{"compound": "TaCu2In", "space_group": "Fm-3m", "system": "cell parameters taken from TaOs2In", "method": "HSE06 hybrid DFT", "computed Eg [eV]": 0.00}
{"compound": "TiSi2-type RuAl2", "system": "+1.5% uniaxial strain parallel to [010]", "measured": "unstrained RuAl2 (Fddd): band gap = 0.3 eV (polycrystal, 95% dense, Arrhenius fit of resistivity above 500 K)", "method": "DFT-LDA", "remark": "doubtful: the gap is so narrow that the bands may be crossed or inverted", "computed Eg [eV]": 0.07}
{"compound": "ZrNbWN3", "space_group": "P-3m1", "method": "r2SCAN meta-GGA", "electron-phonon resistivity at 300 K [μΩ-cm]": 74.8}
{"compound": "HgCd3SSe3", "space_group": "Cm", "method": "SevenNet-0 (machine-learned potential)", "θD^el [K]": 164.1}